Calculated properties

w-AlN | BLYP | volume: 11.0 Å^3/atom; vs experiment: volume = 10.43 Å³/atom (diffraction)
Nb6AlIn (Pm-3) | PBEsol | volume: 17.6 Å^3/atom
CsRbH2 (P4/mmm) | PBE+SOC | volume: 30.9 Å^3/atom
YAl3Sb4 (Pmm2) | PET-MAD-S 1.6 (machine-learned potential) | volume: 30.3 Å^3/atom
WSi2 (Fm-3m) | r²SCAN | volume: 16.7 Å^3/atom; vs experiment: WSi2 (I4/mmm): volume = 13.48 Å³/atom (diffraction)
Ti2Zr3N5 (R-3m) | PBE | volume: 11.1 Å^3/atom
MgHgSe2 (P3m1) | MACE-MPA-0 (machine-learned potential) | volume: 29.1 Å^3/atom
PtTi2 (Fm-3m) | WC | volume: 18.5 Å^3/atom